According to MACE-MPA-0 (machine-learned potential), RuO2 (P42/mnm) (+1.2% biaxial strain in the (001) plane) has a mean atomic volume of 11.1 Å³ per atom. In the lab, unstrained RuO2 (P42/mnm) shows a volume of 10.46 Å³/atom (diffraction).